We ran LDA on a neutral N-site vacancy (VN) in tetragonal trizirconium tetranitride (Zr<sub>3</sub>N<sub>4</sub>) (I4<sub>1</sub>/amd) (28-site supercell, μ_N at the N-rich limit) (remark: doubtful: it includes the strain energy of another functional's geometry) and found that its formation enthalpy is 3.75 eV.
We ran PBE on a neutral La-site vacancy (VLa) (13-fold site) in hexagonal La<sub>8</sub>Te (P-62m) (27-atom host supercell) and found that its DOS within ~0.4 eV of E<sub>F</sub> is 1.284 states/eV per atom.
We ran PET-OMAD-S+D3(BJ) (machine-learned potential) on monoclinic ordered SnS<sub>1.4</sub>Se<sub>0.6</sub> (Cm) and found that its Voigt–Reuss–Hill shear modulus is 24.04 GPa, its Young's modulus (Voigt–Reuss–Hill average) is 60.87 GPa and its Poisson's ratio from the Hill-averaged bulk and shear moduli is 0.266.
When a sheet of MoSeTe (P-3m1) (1 layer) is calculated with LDA (remark: doubtful), the E<sub>vac</sub> − E<sub>CBM</sub> is 4.33 eV.
When a (110) film of Nb (about 12 Å thick, with Mn for the outermost Nb) is calculated with PBEsol, the DOS within ~0.2 eV of E<sub>F</sub> is 1.226 states/eV per atom, the spin polarization near the Fermi level is -20.24 % and the maximum spin magnetic moment on a single atom is 3.478 μ_B.
We ran PBEsol on Sc6InGaAl4N12 (P-1) and found that its volume is 10.2 Å3/atom.
When orthorhombic FeNiB<sub>2</sub> (Pmn2<sub>1</sub>) is calculated with PBEsol, the ΔH<sub>f</sub> is -0.40 eV atom⁻¹.
When the (100) facet of tetragonal gallium(III) phosphate (GaPO<sub>4</sub>) (I-4) (9.9 Å thick layer) is calculated with PBEsol, the calculated band gap is 3.25 eV. Measurements on bulk GaPO4 (P3121) find a band gap of 7.1 eV.
We ran LAK on the (0001) surface of trigonal Te (P3121) (8.0 Å film) (remark: doubtful: it includes the strain energy of another functional's geometry) and found that its surface energy is 0.58 J/m^2.
When B3 aluminium arsenide is calculated with GFN1-xTB (tight binding), the volume is 21.7 Å3/atom. In experiments on AlAs (F-43m), the volume is 22.67 Å³/atom (diffraction).
When the (010) surface of monoclinic ZrO2 (P21/c) (5.2 Å film) is calculated with PBE, the ionization potential is 3.51 eV.
We ran r2SCAN on a film with its surfaces parallel to the (110) planes of indium monoantimonide (InSb) (around 9 angstroms thick, outermost antimony swapped out for phosphorus) and found that its E<sub>vac</sub> − E<sub>CBM</sub> is 4.28 eV.
When the (100) facet of monoclinic Pd<sub>2</sub>Au<sub>3</sub> (C2/m) (12.1 Å thick layer) is calculated with PBEsol, the average nearest-neighbor distance ⟨d<sub>NN</sub>⟩ is 2.762 Å, the slab thickness between the outermost nuclei is 11.07 Å and the minimum atomic pair distance r<sub>min</sub> is 2.737 Å.
When P incorporated on the Se sublattice (PSe) in hexagonal SnSSe (P6<sub>3</sub>mc) (+0.75% biaxial strain in the (0001) plane (indexed on the ordered cell), 1 in 8) is calculated with PBE+D3(BJ), the substitution energy E<sub>sub</sub> is 1.93 eV.
We ran r2SCAN on the (10-10) facet of hexagonal trilithium nitride (Li<sub>3</sub>N) (P6/mmm) (9.4 Å thick layer) and found that its calculated band gap is 1.18 eV. Experiment gives bulk Li3N (P6/mmm) a band gap of 2.2 eV (300 K).
When trigonal HfNbAlC (P-3m1) is calculated with r2SCAN, the DOS within ~0.2 eV of E<sub>F</sub> is 0.310 states/eV per atom.
When the (010) surface of Ti2HfCN2 (Imm2) (6.5 Å film) is calculated with r2SCAN, the average nearest-neighbor distance ⟨d<sub>NN</sub>⟩ is 2.114 Å, the slab thickness between the outermost nuclei is 4.463 Å and the minimum atomic pair distance r<sub>min</sub> is 2.047 Å.
We ran r2SCAN+D3(BJ) on Ga incorporated on the Hf sublattice (GaHf) (site 1 of 2) in trigonal HfSeS (P3m1) (1 of 8 replaced) and found that its substitution energy E<sub>sub</sub> is 4.62 eV.
When the (11-20) facet of rhombohedral zinc silicon nitride (ZnSiN<sub>2</sub>) (R3m) (4.6 Å thick layer) is calculated with PBE, the ionization potential is 5.55 eV.
When the (11-20) facet of rhombohedral ordered MgS<sub>0.5</sub>Se<sub>0.5</sub> (R-3m) (9.4 Å thick layer) is calculated with HSE06@PBE, the E<sub>vac</sub> − E<sub>CBM</sub> is 3.44 eV.
We ran PBEsol on the (10-10) facet of lonsdaleite elemental silicon (H-terminated 16.6 Å slab) and found that its E<sub>vac</sub> − E<sub>CBM</sub> is 3.92 eV.
We ran r2SCAN+SOC on Ru incorporated on the Mo sublattice (Ru<sub>Mo</sub>) in hexagonal VMoN<sub>2</sub> (P-6m2) (1 of 8 replaced) (remark: doubtful: it includes the strain energy of another functional's geometry) and found that its substitution energy E<sub>sub</sub> is 1.92 eV.
We ran r2SCAN on the (11-20) surface of AgCu2Sn (P-6m2) (4.1 Å film) and found that its DOS within ~0.2 eV of E<sub>F</sub> is 0.349 states/eV per atom.
We ran PBEsol+U on cubic SrTiO3 (Pm-3m) and found that its volume is 11.9 Å3/atom. In the lab, it shows a volume of 11.85 Å³/atom (diffraction).